DFT results

TiGe2O6 (space group P-31m), on the lattice of TiSn2O6
functional: TM
computed lowest direct bandgap: 1.785 eV

AlB3N4 (space group Pm), -1% uniaxial strain along [001]
functional: HSE
computed lowest direct bandgap: 4.985 eV

SnMgTe2 (space group P3m1)
functional: HSE
computed lowest direct bandgap: 0.429 eV

Al2O3 (alumina) (space group R-3)
functional: sX-LDA
computed lowest direct bandgap: 7.634 eV
experimental value: Al2O3 (hR10, R-3c): band gap 8.7 eV (ceramic, >99% purity)

Al4BP5 (space group R3m)
functional: r2SCAN+D3(BJ)-ATM
computed lowest direct bandgap: 1.408 eV

MgZn2HgTe4 (space group Pm)
functional: HSE
computed lowest direct bandgap: 1.439 eV

YAlP2 (space group P3m1)
functional: HSE06@PBE
computed lowest direct bandgap: 2.459 eV

RbK2I3 (space group P-3m1)
functional: r2SCANh
computed lowest direct bandgap: 5.003 eV

CaZn7O8 (space group P3m1), +0.75% biaxial strain in the (10-10) plane
functional: HSE
computed lowest direct bandgap: 2.777 eV

ScLiS2 (space group P3m1)
functional: GGA-PBEsol
computed lowest direct bandgap: 2.477 eV

Sc4Te3SeS3 (space group C2)
functional: HSE
computed lowest direct bandgap: 1.740 eV

CdGaAsS (space group R3m), +1% biaxial strain in the (0001) plane
functional: GGA-PBEsol
computed lowest direct bandgap: 0.462 eV

Ti2Ru3Sn (space group P-3m1), on the lattice of Sc2Ru3Sn
functional: HSE
computed lowest direct bandgap: 1.076 eV

NaIO3 (sodium iodate) (space group R3m)
functional: GW (G0W0@PBE)
computed lowest direct bandgap: 4.112 eV

InAl3SbAs3 (space group P3m1)
functional: HSE
computed lowest direct bandgap: 1.066 eV
mh* (harmonic average over directions): 0.243 mₑ

Na2O (sodium oxide) (space group P42/mnm)
functional: HSE
computed lowest direct bandgap: 2.326 eV

TaRuAs (space group F-43m), +1.5% biaxial strain in the (111) plane
functional: B3PW91
computed lowest direct bandgap: 1.796 eV

Sn2PbSiO8 (space group Cmmm)
functional: r²SCAN
computed lowest direct bandgap: 0.884 eV

GaAl2Sb3 (space group P3m1), at 6 GPa
functional: HSE
computed lowest direct bandgap: 1.614 eV

TiSi2-type RuAl2, at 8 GPa
functional: HSE06@PBE
computed lowest direct bandgap: 1.824 eV

zinc-blende GaSb (space group F-43m), +1% biaxial strain in the (001) plane
functional: HSE
computed lowest direct bandgap: 0.632 eV
strain energy per atom: 1.446 meV/atom
average in-plane normal stress (+ tensile, − compressive): 0.904 GPa
experimental value: unstrained GaSb (zinc blende, F-43m): band gap 0.81 eV (0 K, temperature-dependent photoluminescence)

NiAs-type MgSe (space group P63/mmc), +3% biaxial strain in the (0001) plane
functional: GGA-PBEsol
computed lowest direct bandgap: 1.874 eV
experimental value: unstrained MgSe (zinc blende, F-43m): band gap 4.05 eV (300 K)

ScIn2AlN4 (space group R-3m), at 8 GPa
functional: HSE
computed lowest direct bandgap: 3.221 eV

CaPdO3 (space group P63mc), on the lattice of BaPdO3
functional: HSE
computed lowest direct bandgap: 3.633 eV

CsC2O2 (space group C2/m), +1.2% uniaxial strain along [010]
functional: HSE
computed lowest direct bandgap: 4.340 eV

WSTe (space group R3m)
functional: RS-DDH
computed lowest direct bandgap: 1.911 eV

MgO (magnesium oxide) (space group P63/m)
functional: B1WC
computed lowest direct bandgap: 4.800 eV
experimental value: MgO (rock-salt, Fm-3m): band gap 7.8 eV (approximate)

TiGeO4 (space group I-4m2), +2% biaxial strain in the (001) plane, other dimensions held
functional: M06
computed lowest direct bandgap: 4.681 eV

wolframite-type MgMoO4 (space group P2/c)
functional: r2SCAN+D3(BJ)
computed lowest direct bandgap: 2.966 eV
experimental value: MgMoO4 (C2/m): optical gap 4.97 eV (the energy at which the edge's Urbach tails converge, from 100 to 500 K, by optical absorption, on a single crystal)

Li2SiSSe2 (space group Cmc21), on the lattice of Li2GeSSe2
functional: HSE
computed lowest direct bandgap: 3.522 eV

Rb2Li2MgZnSe4 (space group C222)
functional: HSE
computed lowest direct bandgap: 3.305 eV

MgV2O6 (magnesium metavanadate) (space group C2/m), -0.8% biaxial strain in the (010) plane
functional: HSE
computed lowest direct bandgap: 4.452 eV